Computed values

Calculations on AlIn3N3As (space group Pm) (biaxial ε_∥ = -2.4%, (100) plane) with PBEsol yield a computed energy gap of 0.00 eV.

With LAK, we obtain for IrSi (space group Pmmn) (remark: doubtful: it includes the strain energy of another functional's geometry) an enthalpy of formation of -0.56 eV per atom. In experiments on IrSi (Pnma), the formation enthalpy is -127.6 kJ/mol (powder, high-temperature mixing calorimetry).

With PET-OMat-S (machine-learned potential), we obtain for CoRuSc4 (space group I422) (at 4 GPa) a compression modulus of 100 GPa.

With PET-OMat-S (machine-learned potential), we obtain for Pb7Ir2Ca (space group I4/mmm) (keeping the CaIr2In7 lattice) a compression modulus of 111 GPa.

Calculations on AuGaTe2 (space group R-3m) with HSE06 (remark: doubtful: it includes the strain energy of another functional's geometry) yield an enthalpy of formation of -0.12 eV per atom.

With r2SCAN, we obtain for Pd2WTiSi2 (space group P21/m) a computed energy gap of 0.00 eV.

Calculations on AlTiB4 (space group P6/mmm) (biaxial ε_∥ = +1.5%, (11-20) plane) with PBEsol yield an average volume per atom of 8.7 A^3/atom.

With LDA, we obtain for LuGaB2O6 (space group R-3) a reciprocal of the direction-averaged inverse hole effective mass of 1.850 m_0.

Calculations on C6H18B3Cl6N3Ge3 (space group R3c) with SevenNet-0+D3(BJ) (machine-learned potential) yield a lowest optical-branch frequency at the BZ center (negative for an imaginary mode) of 37.03 cm-1.

Calculations on Zr2BN (space group Cmcm) with RPA@r²SCAN yield an enthalpy of formation of -1.32 eV per atom.

Calculations on Sn2GePb (space group P-6m2) with PET-OMAD-S (machine-learned potential) yield a lowest optical-branch frequency at the BZ center (negative for an imaginary mode) of 19.58 cm-1.

Calculations on NiAs-type TiSe (space group P63/mmc) (at 3 GPa) with r2SCAN yield a cell parameter a of 3.391 angstrom, a length of lattice vector c of 6.720 angstrom, a ρ of 6.293 g/cm3, an average nearest-neighbor distance ⟨d_NN⟩ of 2.580 angstrom and an average distance from the Se site to its 6 nearest neighbors of 2.580 angstrom. When TiSe (NiAs type, P63/mmc) at ambient pressure is measured, a = 3.572, c = 6.205 Å.